DFT results

Ni₂In₃(0001) slab in No. 164, 16.1 Å film by r²SCAN → electron work function 4.30 eV
AgCuAl₂(110) slab in No. 99, 7.9 Å film by GGA-PBEsol → electron work function 4.40 eV
MnP-type PdSi(001) slab, 6.2 Å film by GGA-PBE → electron work function 4.55 eV
HfNb₂CN₂(10-10) slab in No. 164, 8.2 Å film by GGA-PBEsol → electron work function 4.14 eV
FeNiB₂, (010)-oriented film, about 9 Å thick (on the ordered crystal's own axes), with Mn for the outermost Fe by LDA → electron work function 5.17 eV
LaIrNiAs₂(100) slab in No. 129, 6.5 Å film by r²SCAN → electron work function 3.98 eV
Ag(111) slab, 7.2 Å film by AM05 → electron work function 4.60 eV; vs experimental value: work function = 4.5 eV (single crystal, (111) face, 298 K, UPS secondary electron cutoff)
TiSe, (100)-oriented film, about 10 Å thick by GGA-PBEsol → electron work function 4.73 eV
fluorite-type PtAl2 in Fm-3m, (111) surface, 10.2 Å film by GGA-PBE → electron work function 4.24 eV
WMoGeSi₃(110) slab in No. 99, 9.2 Å film by GGA-PBE → electron work function 4.31 eV
NdB₆(110) slab in No. 221, 5.8 Å film by GGA-PBEsol → electron work function 5.02 eV; vs experimental value: work function = 3.16 eV (single crystal, (110) face, 295 K, photoemission)
CuO in P42/mmc, (101) surface, 7.7 Å film by GGA-PBE → electron work function 5.42 eV; vs experimental value: CuO (tenorite, C2/c): work function = 5.3 eV